G0W0+BSE gives Mg3O8Zn5 (P3m1) a BSE refractive index at 589 nm of 1.904.
HSE06+BSE predicts that InO3Sc (R32) has a BSE refractive index at 589 nm of 2.107.
G0W0+BSE gives GeMgO6Sc2 (R3) (at the lattice parameters of MgSc2SnO6) a BSE refractive index at 589 nm of 2.019.
HSE06+BSE gives AlN (P42/mnm) a BSE refractive index at 589 nm of 2.239. Experiment gives AlN (wurtzite, P63mc) a refractive index of 2.1 (at 555 nm, 300 K).
HSE06+BSE predicts that AlBN2 (P-4m2) (at 10 gigapascals) has a BSE refractive index at 589 nm of 2.240.
HSE06+BSE gives CaGeHfO5 (C2/c) ((001) biaxial strain, ε = +1%) a BSE refractive index at 589 nm of 1.975.
HSE06+BSE predicts that AlBiO2S (P4mm) has a BSE refractive index at 589 nm of 2.827.
HSE06+BSE gives Zn2GeO4 (zinc orthogermanate) (I-42m) (at the lattice parameters of Zn2SiO4) a BSE refractive index at 589 nm of 1.883. In the lab, unstrained Zn2GeO4 (R-3) shows a refractive index of 1.769 (at 589 nm, middle principal value).
HSE06+BSE predicts that CdMgS4Zn2 (P-42m) has a BSE refractive index at 589 nm of 2.571.
HSE06+BSE predicts that Al2GaN3 (Imm2) (at 9 gigapascals) has a BSE refractive index at 589 nm of 2.271. Experimentally, Al2GaN3 (alloy, P63mc) has a refractive index of 2.174 (film, in the basal plane, prism coupling at 632.8 nm).
G0W0+BSE gives ClISn (Pnma) a BSE refractive index at 589 nm of 2.768.
HSE06+BSE gives Mg2ZnO3 (P4/nmm) a BSE refractive index at 589 nm of 1.873.
HSE06+BSE predicts that PbZrO3 (lead zirconium oxide) (Imma) has a BSE refractive index at 589 nm of 2.600. In the lab, PbZrO3 (Pbam) shows a refractive index of 2.16 (at 589 nm, least principal value).
HSE06+BSE gives In2Ge2O7 (indium digermanate) (Fd-3m) a BSE refractive index at 589 nm of 2.051.
HSE06+BSE gives MgS3Zn2 (Cmc21) a BSE refractive index at 589 nm of 2.419.
G0W0+BSE gives CaIn2O4 (calcium indium oxide) (Cmcm) a BSE refractive index at 589 nm of 2.151.